[LDA] cubic SrCl2, at 1.5 GPa: νH = 0.344, longitudinal sound velocity vl (polycrystalline) = 4.642 km/s, aggregate shear-wave velocity VS = 2.265 km/s, Debye temperature ΘD from the average sound velocity = 257.8 K; vs observed: SrCl2 (fluorite, Fm-3m) at ambient pressure: Poisson's ratio = 0.313 (300 K, Hill average of single-crystal constants, pulse ultrasonic elastic constants), longitudinal speed of sound = 4.152 km/s (300 K, isotropic Hill average from single-crystal constants, pulse ultrasonic elastic constants), transverse speed of sound = 2.173 km/s (single crystal, 298 K, isotropic Hill average from single-crystal elastic constants, Brillouin scattering), Debye temperature = 235.7 K (single crystal, 300 K, from elastic constants, isotropic Hill average from single-crystal elastic constants, ultrasonic pulse)
[PET-MAD-S 1.6 (machine-learned potential)] VNbCN (space group No. 156): lowest optical-branch frequency at the BZ center (negative for an imaginary mode) = 198.7 cm⁻¹
[WC] face-centered cubic Pt, at 5 GPa: V/N = 14.9 Å3/atom; vs observed: Pt (Fm-3m) at ambient pressure: volume = 15.08 Å³/atom (diffraction)
[PBE0] InAl3P2As2 (space group P-4m2): calculated band gap Eg = 2.73 eV
[r2SCAN] NaZnN (space group No. 216): ρ = 4.639 g/cm^3, average nearest-neighbor distance = 2.283 Å, a = 5.273 Å, average distance from the Na site to its 4 nearest neighbors = 2.283 Å
[PBEsol] La2Te2S (space group No. 164) (remark: without LO-TO splitting): ω_max(Γ) = 199 cm⁻¹
[r2SCAN] hexagonal La2O2S (space group P-3m1): a = 4.054 Å, unit-cell edge length c = 6.955 Å, ρ = 5.734 g/cm^3, average nearest-neighbor distance = 2.541 Å, distance from lanthanum to the closest atom in its first coordination shell = 2.415 Å, largest La–ligand distance in the first coordination shell = 2.426 Å; vs observed: a = 4.052 Å (powder XRD), density = 5.81 g/cm³ (hexagonal)
[PBEsol] rock-salt SrSe (space group Fm-3m): arithmetic mean of the Voigt and Reuss shear moduli = 29.16 GPa, E_VRH = 72.03 GPa, elastic tensor component C11 = 106.6 GPa, elastic tensor component C12 = 14.66 GPa, elastic tensor component C44 = 21.33 GPa